{"formula": "Ga₂MgS₂Se₂", "sg": "C2, monoclinic", "case": "+2.25% (001) biaxial strain, out-of-plane dimension fixed", "xc": "PBEsol", "electron effective mass [m_e]": 0.21}
{"formula": "ZnNi3O4", "sg": "R-3m", "xc": "PBEsol", "electron effective mass [m_e]": 1.16}
{"formula": "cubic SrTiO3", "sg": "Pm-3m", "xc": "PBE", "electron effective mass [m_e]": 0.59, "experimental value": "electron mass 1.5 mₑ (a cyclotron mass, at a low temperature, by quantum oscillations, on electron-doped single crystals)"}
{"formula": "silicon(IV) oxide", "sg": "C2/c, monoclinic", "case": "-3% [001] uniaxial strain", "xc": "PBE", "electron effective mass [m_e]": 0.54, "experimental value": "SiO2 (amorphous): electron mass 0.5 m_e (film, tunnelling effective mass, thermally grown thin oxide, Fowler-Nordheim tunnelling)"}
{"formula": "Pt₃Cs₂S₂Se₂", "sg": "Fmm2, orthorhombic", "case": "(001) plane strained biaxially by +1%", "xc": "PBE", "remark": "doubtful", "electron effective mass [m_e]": 1.07}
{"formula": "antifluorite Li2Te", "sg": "Fm-3m", "case": "at 0.5 GPa", "xc": "r2SCAN", "electron effective mass [m_e]": 0.35}
{"formula": "Na3LiNb4O12", "sg": "C2", "case": "-0.75% biaxial strain in the (001) plane", "xc": "r2SCAN", "electron effective mass [m_e]": 2.94}
{"formula": "wurtzite-derived magnesium germanium nitride", "xc": "MS2", "electron effective mass [m_e]": 0.24}
{"formula": "ordered WS₁.₂₅Se₀.₇₅", "sg": "Pm, monoclinic", "case": "(001) plane strained biaxially by +1%", "xc": "PBE+D3(BJ)", "electron effective mass [m_e]": 0.43}
{"formula": "ordered Cs₀.₅Rb₀.₅MgBr₃", "sg": "P6̄m2, hexagonal", "xc": "PBE", "electron effective mass [m_e]": 0.32}
{"formula": "Ge2SiN4", "sg": "P21/m", "xc": "PBE+D3(BJ)", "electron effective mass [m_e]": 0.36}
{"formula": "ZnCa₃F₈", "sg": "Cmmm, orthorhombic", "case": "(100) plane strained biaxially by -1.2%", "xc": "PBEsol", "electron effective mass [m_e]": 0.59}
{"formula": "lanthanum lutetium oxide", "sg": "P3m1, trigonal", "xc": "PBE", "remark": "doubtful", "electron effective mass [m_e]": 1.33}
{"formula": "InAlLaN₃", "sg": "P3m1, trigonal", "xc": "PBE+SOC", "electron effective mass [m_e]": 0.47}
{"formula": "B₃SbP₂", "sg": "Cc, monoclinic", "xc": "LDA", "electron effective mass [m_e]": 0.29}
{"formula": "Pb₂BaAs₂O₈", "sg": "P1, triclinic", "xc": "PBEsol", "electron effective mass [m_e]": 0.48}
{"formula": "ordered Sc₀.₄In₀.₂Al₀.₂Ga₀.₂N", "sg": "Cm, monoclinic", "case": "(001) plane strained biaxially by +1.5%", "xc": "PBE", "electron effective mass [m_e]": 0.56}
{"formula": "Hf2TiSnO8", "sg": "P-42m", "xc": "revTPSS", "remark": "doubtful", "electron effective mass [m_e]": 1.51}
{"formula": "CsCuCl3", "sg": "C2221", "case": "+1% biaxial strain in the (001) plane", "xc": "PBEsol", "remark": "doubtful", "electron effective mass [m_e]": 4.12}
{"formula": "BiMnLaO", "sg": "P4/nmm, tetragonal", "case": "external pressure of 4 GPa", "xc": "SCAN", "electron effective mass [m_e]": 2.94}
{"formula": "Cu3Ga2AlO6", "sg": "C2/m", "xc": "mBJ", "electron effective mass [m_e]": 0.59}
{"formula": "TaScBa₂O₆", "sg": "Pmm2, orthorhombic", "case": "uniaxially strained by +3% along [100], zero transverse strain", "xc": "PBE", "remark": "doubtful", "electron effective mass [m_e]": 0.59}
{"formula": "Al₃La₃N₂O₆", "sg": "Cm, monoclinic", "case": "+2.4% [001] uniaxial strain", "xc": "PBEsol", "electron effective mass [m_e]": 0.46}
{"formula": "Al₄B₃P₇", "sg": "Cm, monoclinic", "case": "(001) plane strained biaxially by +1%", "xc": "PBE+D3", "remark": "doubtful", "electron effective mass [m_e]": 0.34}